Simulation summary

- fcc cobalt metal: PW91 magnetization M 1.61 μB/atom; vs measured: saturation moment per atom = 1.75 μB (fcc)
- Co3Mo (Pm-3m, no. 221), same cell size and shape as TaCo3: rSCAN magnetization M 0.31 μB/atom
- CoRuMn2 (Pmmm, no. 47): PBE calculated bandgap 0.00 eV
- TaScBa2O6 (P4/mmm, no. 123), same cell size and shape as Ba2AlTaO6: PBEsol (remark: without LO-TO splitting) top zone-centre optical mode 861 cm⁻¹
- NiCaP2O7 (P-1, no. 2): PBE+U largest local spin magnetic moment μ_spin 1.830 μ_B
- MoWSe3Te (P3m1, no. 156), +1.6% (0001) biaxial strain: rev-vdW-DF2 lowest zone-center optical phonon frequency (negative if imaginary) 24.40 cm⁻¹
- Ge2HfN4 (Cc, no. 9): SevenNet-0 (machine-learned potential) V/N 12.1 Å³ per atom
- Pb2SbVO6 (Pmm2, no. 25), +1% [010] uniaxial strain: PBEsol V/N 13.3 Å³ per atom
- thallium monoiodide, sheet, in-plane strain: +6%, biaxial: PBE0@PBE calculated E_g (direct) 4.425 eV
- Re4As6S3 (R3m, no. 160), +1% [11-20] uniaxial strain: PBEsol length of lattice vector a 6.972 Å, cell length c 17.09 Å, ρ_calc 8.879 g/cm³, average nearest-neighbor distance 2.385 Å, shortest center-to-vertex distance in the S coordination polyhedron 2.317 Å, maximum first-shell S–neighbour separation r_max 2.335 Å
- MgCd3Te4 (Cm), +2.4% biaxial strain in the (010) plane, other dimensions held: PBEsol average nearest-neighbor distance 2.836 Å, shortest center-to-vertex distance in the Cd coordination polyhedron 2.839 Å, maximum first-shell Cd–neighbour separation r_max 2.859 Å
- B2 RhZr: WC V/N 17.4 Å³ per atom; vs measured: volume = 17.24 Å³/atom (diffraction)
- NiVSi (F-43m, no. 216): PET-OMat-S (machine-learned potential) (remark: without LO-TO splitting) top zone-centre optical mode 334 cm⁻¹
- Sn3GeSSe2Te, sheet: PBE+rVV10L calculated E_g (direct) 1.017 eV
- Sr2MnO4 (I4/mmm): LDA (remark: not the ground state; doubtful) density of states N(E) averaged over approximately E_F ± 0.2 eV 0.141 states/eV per atom, spin polarization P close to the Fermi level 87.58 %
- Cd2I3Cl (R-3m, no. 166): PET-OMAD-S+D3(BJ) (machine-learned potential) (remark: without LO-TO splitting) top zone-centre optical mode 182 cm⁻¹